DFT results

- CsCl-type LiAg, +2% uniaxial strain along [110], other dimensions held: PBEsol density of electronic states g(E) within roughly 0.2 eV on either side of the Fermi level 0.294 states/eV per atom, total energy per atom referenced to zero strain 1.416 meV/atom, stress along the uniaxial loading direction (positive for tension) 1.681 GPa
- orthorhombic NaCd intermetallic (Pmmn, #59), +2.4% uniaxial strain along [100]: PBEsol density of electronic states g(E) within roughly 0.2 eV on either side of the Fermi level 0.400 states/eV per atom, total energy per atom referenced to zero strain 1.555 meV/atom, stress along the uniaxial loading direction (positive for tension) 0.833 GPa
- monoclinic AuAg3Sn4 intermetallic (C2/m, #12): PW91+SOC density of electronic states g(E) within roughly 0.2 eV on either side of the Fermi level 0.360 states/eV per atom
- orthorhombic W4Mo3 intermetallic (Fmm2, #42), -1.5% biaxial strain in the (001) plane: PBEsol density of electronic states g(E) within roughly 0.2 eV on either side of the Fermi level 0.539 states/eV per atom, total energy per atom referenced to zero strain 11.96 meV/atom, direction-averaged in-plane stress σ_ip (positive for tension) -8.399 GPa
- rhombohedral ordered Zn3P1.5As0.5 (R-3m, #166): PBEsol density of electronic states g(E) within roughly 0.2 eV on either side of the Fermi level 0.164 states/eV per atom
- AgAuCuIn (P3m1): PBEsol density of electronic states g(E) within roughly 0.2 eV on either side of the Fermi level 0.231 states/eV per atom
- tetragonal TiW2 intermetallic (I4/mmm, #139): PBE density of electronic states g(E) within roughly 0.2 eV on either side of the Fermi level 0.982 states/eV per atom, mean Fermi speed 4.227 10⁵ m/s, Hill shear modulus 58.36 GPa, Hill Young's modulus E_H 160.4 GPa, elastic stiffness c11 329.8 GPa, elastic stiffness c12 160.0 GPa
- tetragonal ZrTaSi2 (zirconium tantalum silicide) (P4/mmm, #123): r2SCAN density of electronic states g(E) within roughly 0.2 eV on either side of the Fermi level 0.483 states/eV per atom, mean Fermi speed 5.006 10⁵ m/s
- CuInAsCl (R3m): PBE+D3(BJ) density of electronic states g(E) within roughly 0.2 eV on either side of the Fermi level 0.381 states/eV per atom
- orthorhombic ordered HgS0.8Se0.2 (Immm, #71): PBE (remark: doubtful) density of electronic states g(E) within roughly 0.2 eV on either side of the Fermi level 0.398 states/eV per atom
- orthorhombic PtCo3Si4 (platinum cobalt silicide) (Amm2, #38): r2SCAN density of electronic states g(E) within roughly 0.2 eV on either side of the Fermi level 0.306 states/eV per atom, spin polarization around the Fermi energy -45.64 %, maximum atom-resolved spin moment 0.804 μB
- orthorhombic BaCoSO (Cmcm, #63), +2% biaxial strain in the (100) plane, other dimensions held: WC density of electronic states g(E) within roughly 0.2 eV on either side of the Fermi level 0.549 states/eV per atom, spin polarization around the Fermi energy -92.11 %, maximum atom-resolved spin moment 2.391 μB; vs lab value: unstrained BaCoSO (orthorhombic, BaZnSO type, Cmcm): ordered moment 2.75 μB (for Co, neutron powder diffraction)
- A15 V3Al: SCAN density of electronic states g(E) within roughly 0.2 eV on either side of the Fermi level 1.073 states/eV per atom, spin polarization around the Fermi energy -32.21 %, maximum atom-resolved spin moment 0.540 μB
- rhombohedral Au2Bi2PNCl2 (R3m, #160): vdW-DF-C09 density of electronic states g(E) within roughly 0.2 eV on either side of the Fermi level 0.301 states/eV per atom
- PbSrCuO3 (Imm2), on the lattice of BaSrCuO3: LDA density of electronic states g(E) within roughly 0.2 eV on either side of the Fermi level 0.124 states/eV per atom
- C15 yttrium dialuminide: PW91 density of electronic states g(E) within roughly 0.2 eV on either side of the Fermi level 0.589 states/eV per atom
- rhombohedral ordered Ge2.5Si1.5C (R3m, #160), +1.5% biaxial strain in the (0001) plane: PBEsol density of electronic states g(E) within roughly 0.2 eV on either side of the Fermi level 0.117 states/eV per atom, direction-averaged in-plane stress σ_ip (positive for tension) 2.429 GPa
- cubic TiTaRu2 intermetallic (Fm-3m, #225): PW91 (remark: doubtful) density of electronic states g(E) within roughly 0.2 eV on either side of the Fermi level 0.833 states/eV per atom
- trigonal Ti2TaWN4 (titanium tantalum tungsten nitride) (P3m1, #156): PBEsol density of electronic states g(E) within roughly 0.2 eV on either side of the Fermi level 0.400 states/eV per atom
- monoclinic Au6STeCl2 (C2, #5): PBE (remark: doubtful) density of electronic states g(E) within roughly 0.2 eV on either side of the Fermi level 0.102 states/eV per atom
- monoclinic Ag2Cu3NiSn2 intermetallic (Pm, #6), +1% uniaxial strain along [001]: r2SCAN density of electronic states g(E) within roughly 0.2 eV on either side of the Fermi level 0.334 states/eV per atom
- TaN (P63/mmc): WC density of electronic states g(E) within roughly 0.2 eV on either side of the Fermi level 0.254 states/eV per atom
- monoclinic ordered CoCuAl0.5Ga0.5As (Pm, #6), +1.2% biaxial strain in the (100) plane: PBE density of electronic states g(E) within roughly 0.2 eV on either side of the Fermi level 0.417 states/eV per atom, total energy per atom referenced to zero strain 1.680 meV/atom, direction-averaged in-plane stress σ_ip (positive for tension) 1.685 GPa
- tetragonal PtPdGa2 intermetallic (P4/mmm, #123): PBEsol density of electronic states g(E) within roughly 0.2 eV on either side of the Fermi level 0.347 states/eV per atom, mean Fermi speed 8.363 10⁵ m/s
- tetragonal HfZr2CN2 (I4mm, #107): LDA density of electronic states g(E) within roughly 0.2 eV on either side of the Fermi level 0.265 states/eV per atom
- Au (Fm-3m): AM05 density of electronic states g(E) within roughly 0.2 eV on either side of the Fermi level 0.282 states/eV per atom, mean Fermi speed 13.40 10⁵ m/s, Hill shear modulus 24.78 GPa, Hill Young's modulus E_H 70.96 GPa, elastic stiffness c11 191.8 GPa, elastic stiffness c12 164.6 GPa; vs lab value: shear modulus 28.2 GPa (polycrystal), Young's modulus 80 GPa, C11 192.9 GPa (single crystal), C12 162 GPa (fcc)
- trigonal Cu5Zn intermetallic (P-3m1, #164), -1.2% biaxial strain in the (11-20) plane: PBE density of electronic states g(E) within roughly 0.2 eV on either side of the Fermi level 0.285 states/eV per atom
- L12-ordered Fe3Pt: LDA density of electronic states g(E) within roughly 0.2 eV on either side of the Fermi level 1.487 states/eV per atom, mean Fermi speed 3.684 10⁵ m/s, maximum atom-resolved spin moment 0.000 μB; vs lab value: ordered moment 2.7 μB (Cu3Au type, for Fe, 4.2 K, atomically ordered)
- trigonal AgAuO2 (silver gold oxide) (P-3m1, #164): r2SCAN density of electronic states g(E) within roughly 0.2 eV on either side of the Fermi level 0.576 states/eV per atom, mean Fermi speed 2.667 10⁵ m/s
- hexagonal NiPt intermetallic (P-6m2, #187): PBEsol density of electronic states g(E) within roughly 0.2 eV on either side of the Fermi level 1.694 states/eV per atom, mean Fermi speed 2.458 10⁵ m/s, spin polarization around the Fermi energy -74.31 %, maximum atom-resolved spin moment 0.801 μB; vs lab value: Ni0.5Pt0.5 (alloy, Fm-3m): ordered moment 0.28 μB (for Ni, magnetic diffuse neutron scattering)
- rhombohedral InSbSe3 (R3m, #160), at 8 GPa: PBEsol density of electronic states g(E) within roughly 0.2 eV on either side of the Fermi level 0.363 states/eV per atom
- PdAl2Ge2 (P-3m1): PBEsol density of electronic states g(E) within roughly 0.2 eV on either side of the Fermi level 0.329 states/eV per atom